DFT results

SnGeS2 (space group P4/mmm)
functional: PET-OMAD-S (machine-learned potential)
remark: without LO-TO splitting
highest Γ-point phonon frequency: 164 1/cm

C2Co3Mg2Ni3 (space group P-4m2, No. 115)
functional: MACE-MPA-0 (machine-learned potential)
formation energy per atom: -0.10 eV/atom

HfSi2Ti (space group Pmmm, No. 47)
functional: DFT-PBE
DOS near EF (about ±0.2 eV): 0.490 states/eV per atom
average Fermi velocity: 4.542 10⁵ m/s

CHf2S MAX phase
functional: DFT-PBEsol
DOS near EF (about ±0.2 eV): 0.154 states/eV per atom

Bi2Te3, isolated sheet
functional: DFT (LDA)
computed bandgap: 0.84 eV

Ge3Pt8Si5 (space group Pm, No. 6), uniaxially strained by +1% along [100]
functional: DFT-PBE
DOS near EF (about ±0.4 eV): 0.285 states/eV per atom
total energy per atom referenced to zero strain: 0.898 meV/atom
σ (uniaxial, tension positive): 1.446 GPa

Cs2N2TeZn3 (space group P6/mmm, No. 191)
functional: DFT-PBE
formation energy per atom: -0.13 eV/atom

cubic O3SrTi (space group Pm-3m, No. 221), +1% biaxial strain parallel to (001)
functional: PET-OMAD-S (machine-learned potential)
atomic volume: 11.9 Å3/atom
measured: unstrained O3SrTi (Pm-3m): volume 11.91 Å³/atom (diffraction)

Cu3Pt (space group P2/m, No. 10)
functional: optB88-vdW
remark: doubtful: it includes the strain energy of another functional's geometry
formation energy per atom: -0.06 eV/atom
measured: Cu3Pt (Pm-3m): formation enthalpy -43.2 kJ/mol

CoNiGeSi (space group P4mm)
functional: WC
remark: doubtful
DOS near EF (about ±0.2 eV): 0.489 states/eV per atom

HfSe2SnTe2, isolated sheet, same cell size and shape as HfTiSe2Te2
functional: DFT-PBE
DOS near EF (about ±0.2 eV): 0.205 states/eV per atom

Al3GaO6 (space group Cm, No. 8), -1.5% biaxial strain parallel to (010)
functional: DFT-PBEsol
total energy per atom referenced to zero strain: 5.674 meV/atom
half-trace of the in-plane stress tensor (compression negative): -6.291 GPa

MgO3Zn2 (space group P-3m1, No. 164), +4.5% biaxial strain parallel to (0001)
functional: HSE06@PBE
computed minimum direct band gap: 3.425 eV
measured: MgO3Zn2 (alloy, P63mc): band gap 3.99 eV (film, optical transmission)

C3NTi4 (space group R-3m, No. 166), +1.5% biaxial strain parallel to (0001)
functional: MACE-MPA-0 (machine-learned potential)
atomic volume: 10.2 Å3/atom

ZrVS3Se (space group P3m1)
functional: PBE+D3(BJ)
calculated density: 4.440 g/cc
mean NN distance: 2.478 angstrom
lattice constant a: 3.474 angstrom
unit-cell parameter c: 11.36 angstrom
mean bond length between the V site and its 6 nearest neighbours: 2.457 angstrom

AlGaSb2 (space group F-43m, No. 216)
functional: PET-OMat-S (machine-learned potential)
polycrystalline shear modulus in the Voigt-Reuss-Hill approximation: 28.95 GPa
modulus of elasticity (Hill average): 72.25 GPa
frequency of the highest optical mode at Γ in the computed cell: 322.7 1/cm
energy relative to the ordered P-4m2 structure: -0.721 meV/atom